Calculated properties

hexagonal MoN2 (space group No. 194) by MGGAC => calculated band gap 1.2 eV
TaNbCo3Cu (space group R3m), +3% biaxial strain in the (0001) plane, other dimensions held by r2SCAN+SOC => calculated band gap 0.0 eV
rhombohedral ordered Cd0.75Hg0.25Te (space group No. 160), P = 2 GPa by DFT-LDA (remark: doubtful: the gap is so narrow that the bands may be crossed or inverted) => calculated band gap 0.0 eV; vs experimental value: Cd0.75Hg0.25Te (alloy, F-43m): optical gap = 1.15 eV (film, electrodeposited as x = 0.72, annealed at 300 C with Hg loss, optical absorption)
trigonal HfTi2S6 (space group No. 162), -1.5% equibiaxial strain in (0001), other strain components zero by B1WC => calculated band gap 0.9 eV
tetragonal GdVO4 (space group No. 125) by HSE06 hybrid DFT => calculated band gap 3.8 eV
1T-SnSe2 (space group P-3m1), +2.25% uniaxial strain along [1-100] by HSE06+D3(BJ) => calculated band gap 1.2 eV; vs experimental value: unstrained SnSe2 (P-3m1): band gap = 1.2 eV (300 K, optical absorption)
tetragonal Sr2CuInO3S (space group No. 129), +1.6% equibiaxial strain in (001), other strain components zero by r2SCAN meta-GGA => calculated band gap 1.0 eV; vs experimental value: unstrained Sr2CuInO3S (P4/nmm): band gap = 2.29 eV (powder, diffuse reflectance)
tetragonal ordered NaGa0.5Al0.5O2 (space group No. 82) by r2SCAN0 => calculated band gap 6.4 eV
TaAu (space group P4/mmm), 3 + 3 superlattice by HSE06 hybrid DFT => calculated band gap 0.0 eV
orthorhombic ZnSbI (space group No. 63) by revM11 => calculated band gap 6.1 eV
LaTiRh2Zn (space group I-4m2) by r2SCAN+rVV10 => calculated band gap 0.0 eV
CuNi2AuN (space group P4/mmm) by DFT-LDA => calculated band gap 0.0 eV
orthorhombic BeCdSSe (space group No. 26) by GW (G₀W₀@r2SCAN) => calculated band gap 3.3 eV
trigonal TaNbSiC3 (space group No. 156), using the TaCrSiC3 cell parameters by DFT-LDA => calculated band gap 0.0 eV
orthorhombic ordered Mg0.75Zn0.25O (space group No. 65), (001) in-plane biaxial strain of +2.4% by WC => calculated band gap 3.1 eV
monoclinic CaOF (space group No. 12) by DD-r2SCANH => calculated band gap 8.1 eV
orthorhombic ordered Sr0.5Ca0.5Co2Ge2 (space group No. 65) by HSEsol => calculated band gap 0.0 eV
La2Pt2SbAs (space group C2/m) by HSE06 hybrid DFT => calculated band gap 0.0 eV
monoclinic BaPbS2 (space group No. 6) by MN15-L => calculated band gap 1.6 eV
monoclinic TaSn3S5TeSe2 (space group No. 6) by r2SCAN+rVV10 => calculated band gap 0.0 eV
tetragonal Pd2Cu2InSn (space group No. 107), (110) in-plane biaxial strain of +0.8% by vdW-DF-cx => calculated band gap 0.0 eV
NaRa2O6Br (space group Fm-3m) by HSE06 hybrid DFT => calculated band gap 2.9 eV
monoclinic AlBiO3 (space group No. 12) by DD-r2SCANH => calculated band gap 4.5 eV
tetragonal TiRh4Zn2Mg (space group No. 123) by HSE06 hybrid DFT => calculated band gap 0.0 eV